Calculated properties

We ran GGA-PBEsol on lead zirconate titanate 50/50 (P4/mmm, #123) (fixed Ba₂ZrTiO₆ cell) (remark: without LO-TO splitting) and found that its highest zone-center phonon is 696 cm-1. We ran GGA-PBE on alpha-gallium mononitride (fixed AlN cell) and found that its shear modulus (Hill average) is 104.8 GPa, its Young's modulus (Hill average) is 277.1 GPa, its elastic constant C11 is 410.4 GPa, its elastic constant C12 is 202.3 GPa and its elastic constant C13 is 167.1 GPa. In the lab, unstrained GaN (P63mc) shows a shear modulus of 118 GPa, a Young's modulus of 294 GPa and a C13 of 106 GPa (single crystal, 300 K). In the lab, unstrained GaN (wurtzite, P63mc) shows a C11 of 373 GPa (single crystal, GaN substrate) and a C12 of 145 GPa. When Y₄GaN₅ (R-3m, #166) is calculated with GGA-PBE, the formation energy is -1.3 eV/atom. We ran DFT-LDA on SnCdGe₂N₄ (Cm, #8) and found that its volume is 13 Å³/atom. When BaCaCr₂O₆ (P4/mmm, #123) (under biaxial strain of -2% in the (001) plane) is calculated with GGA-PBEsol (remark: not the ground state; doubtful), the magnetic moment is 0.4 μB/atom. When TaWS₂Se₂ (P-6m2, #187) is calculated with PBE+D3(BJ), the formation energy is -0.8 eV/atom. When VPtTe4 (P2/m) is calculated with GGA-PBEsol, the lattice constant a is 5.676 Å, the lattice constant b is 3.824 Å, the lattice constant c is 6.841 Å, the density is 8.460 g/cm³, the mean distance to the nearest neighbour is 2.682 Å and the β of the conventional cell is 91.02 °. When aluminum orthovanadate (Cmmm, #65) is calculated with GGA-PBE, the lattice constant a is 6.229 Å, the lattice constant b is 6.503 Å, the lattice constant c is 2.828 Å, the density is 4.115 g/cm³ and the mean distance to the nearest neighbour is 1.881 Å. We ran GGA-PBEsol on LiAlAs₂O₇ (C2, #5) and found that its mean distance from the Al site to its 6 nearest neighbours is 1.902 Å. When wurtzite zinc(II) sulfide (P6₃mc, #186) (starting from the wurtzite structure) is calculated with GGA-PBE, the volume is 20 Å³/atom. Measurements on ZnS (P63mc) find a volume of 19.81 Å³/atom (diffraction). We ran DFT-LDA on TaRu3 (Pm-3m) and found that its density of states within about 0.2 eV of the Fermi level is 1.059 states/eV per atom and its mean Fermi velocity is 5.055 10⁵ m/s. When NaLiSbNbS₆ (R3, #146) (+4.5% [0001] uniaxial strain, lateral dimensions fixed) is calculated with GGA-PBE, the theoretical band gap is 0.6 eV.